Computed values

Within GGA-PBEsol, TiV15 in No. 221 is found to have a bulk modulus of 190 GPa. Experiment gives TiV15 (alloy, Im-3m) a bulk modulus of 163 GPa (ultrasonic pulse-echo). ordered GaSe0.25S0.75 in No. 12 (C2/m order with 44% unlike pairs) was studied in evGW0@r²SCAN, where its computed band gap equals 2.72 eV.